Calculated properties

PBEsol predicts that a neutral Ga vacancy (site 2 of 3) in In2Ga3AlSb6 (space group Pm) (24-atom cell, from the pure elements) (remark: doubtful) has a formation energy of 2.03 eV.
r2SCAN gives a neutral P vacancy in isokite (CaMgPO₄F) (supercell size: 48 atoms, reference: pure elements) a formation energy of 13.68 eV.
WC predicts that a (110)-oriented film of CrAl (~11 Å thick, outermost Al replaced by In) (remark: doubtful) has a calculated energy band gap of 0.00 eV.
r2SCAN gives a neutral Co vacancy in CoCuAl (space group No. 156) (27 atoms/cell) an average nearest-neighbor outward relaxation at the defect site of 0.005 Å and a displacement d_max of the most displaced host atom of 0.079 Å.
HSE06 gives a Cd dopant on an Ag site in chalcopyrite silver aluminum sulfide (sublattice concentration 1/8) a calculated widest DOS gap near the Fermi level EF of 2.747 eV and a calculated energy gap between occupied and unoccupied states of 0.000 eV. Measurements on undoped AgAlS2 (I-42d) find a band gap of 3.13 eV (single crystal, room-temperature gap).
revPBE0 predicts that a Cr dopant on a Ca site (11-fold site) in Ca₃SiO (space group No. 74) (sublattice concentration 1/18) (remark: doubtful) has a calculated widest DOS gap near the Fermi level EF of 0.521 eV and a calculated energy gap between occupied and unoccupied states of 0.521 eV. Experiment gives undoped Ca3SiO (Imma) a band gap of 0.87 eV (powder, diffuse reflectance).
HSE06 predicts that RbLiRhF₆ (space group No. 149) has a net spin moment of 0.11 μB/atom.
optB88-vdW gives TaTiMoAl8Ni (space group P3m1) (remark: doubtful: it includes the strain energy of another functional's geometry) a ΔE_mix vs. P3m1 Ta₂MoAl₈Ni and P3m1 Ti₂MoAl₈Ni of -7.839 meV/atom.
PBEsol gives PdNi4 (space group I4/mmm) a net spin moment of 0.58 μB/atom.
PBEsol gives the (101) surface of IrRh4Al5 (space group P4/mmm) (11.7 Å film) a work function Φ of 4.04 eV.
OFR2 gives Zr₄AlC₃ (space group No. 194) a density of states within about 0.4 eV of the Fermi energy of 0.256 states/eV per atom.
r2SCAN gives ordered Zr₀.₅Ti₀.₅Mn₂ (space group No. 164) a density of states within about 0.4 eV of the Fermi energy of 1.248 states/eV per atom.
LDA gives a 2D slab of GeSbSe (space group No. 12) (thickness 1 layer) (remark: doubtful: it includes the strain energy of another functional's geometry) a formation energy of 0.08 eV/atom.
AM05 predicts that an In dopant on a Hg site in ordered Mg₀.₇₅Hg₀.₂₅Te (space group No. 215) (sublattice concentration 1/4) (remark: doubtful) has a net spin magnetization integrated over the cell of 0.466 μB and a maximum atom-resolved spin moment of 0.089 μB.
PBEsol gives a neutral Ir vacancy in BaIrRhP₂ (space group No. 119) (25 atoms/cell) a density of states within about 0.4 eV of the Fermi energy of 0.532 states/eV per atom.
rVV10 predicts that a Ge dopant on a Sb site (3-fold site) in orthorhombic antimony trisulfide (sublattice concentration 1/16) has a net spin magnetization integrated over the cell of 1 μB and a maximum atom-resolved spin moment of 0.153 μB.
HISS gives Cu₂AgSn₃Sb₃ (space group No. 146) a calculated energy band gap of 0.00 eV.
PBEsol predicts that NiPd₇Cu₄Sn₄ (space group No. 215) has an atomic volume of 14.9 Å³/atom.
PBEsol predicts that a (100) slab of BaGaAlTe₄ (space group No. 125) (film 16.8 angstroms in thickness) has a surface energy γ of 0.23 J m⁻².
PBEsol predicts that NbVAl₂ (space group No. 123) (remark: doubtful: the cell is unstable against strain in DFT) has a single-crystal elastic constant C11 of 167.9 GPa, a single-crystal elastic constant C12 of 188.9 GPa, a single-crystal elastic constant C13 of 108.0 GPa, a single-crystal elastic constant C33 of 241.3 GPa and a single-crystal elastic constant C44 of 120.4 GPa.
PBEsol predicts that PtAu₈ (space group No. 139) has a single-crystal elastic constant C33 of 208.9 GPa, a single-crystal elastic constant C44 of 42.81 GPa, a ν_VRH of 0.426, an isotropic aggregate VP of 3.393 km/s, a polycrystalline transverse sound velocity of 1.220 km/s and a ΘD (elastic) of 161.3 K.
r2SCAN predicts that a (0001) slab of CoCu₆ (space group No. 166) (film 14.4 angstroms in thickness) has a density of states within about 0.2 eV of the Fermi energy of 0.392 states/eV per atom, a spin polarization near the Fermi level of -21.99 % and a maximum atom-resolved spin moment of 1.924 μB.
r2SCAN predicts that the (100) surface of V2Ni13 (space group P-1) (8.5 Å film) has a density of states within about 0.2 eV of the Fermi energy of 1.300 states/eV per atom.
PBEsol predicts that an Ir dopant on a Co site in TaCoAl₅ (space group No. 123) (sublattice concentration 1/4) has a density of states within about 0.4 eV of the Fermi energy of 0.480 states/eV per atom.
DD-r²SCANH gives vacancy-ordered double perovskite cesium tellurium bromide a calculated widest DOS gap near the Fermi level EF of 3.850 eV and a calculated energy gap between occupied and unoccupied states of 3.850 eV. In the lab, it shows an optical gap of 1.9 eV (powder, absorption edge).
HISS gives a (110) slab of Ca₃LaGe₂ (space group No. 26) (film 12.7 angstroms in thickness) a density of states within about 0.2 eV of the Fermi energy of 0.357 states/eV per atom.
vdW-DF-C09 gives the (111) surface of Mg2RuH6 (space group Fm-3m) (3.8 Å film) a VBM depth below vacuum of 5.30 eV.
HSE06 predicts that MgPb₂SSe₂ (space group No. 44) has a calculated lowest direct band-gap energy E_dir of 1.683 eV.
r2SCAN predicts that neutral O in an interstitial position in PtPd₁₄Cu (space group No. 38) (48 atoms/cell) has a displacement d_max of the most displaced host atom of 0.190 Å.
PBEsol+DMFT gives hexagonal Mn3Ge (space group P63/mmc) a max. long-lived d moment (PM state) of 3.062 μB and a maximum instantaneous local moment of a d shell of 3.354 μB.
EAM (force field) gives a (001) slab of PtAu₅Cu₆ (space group No. 71) (film 5.9 angstroms in thickness) a surface energy γ of 1.29 J m⁻².
BLYP predicts that a (110)-oriented film of VIrCuGa (~10 Å thick, outermost Cu replaced by Au) has a density of states within about 0.2 eV of the Fermi energy of 0.765 states/eV per atom.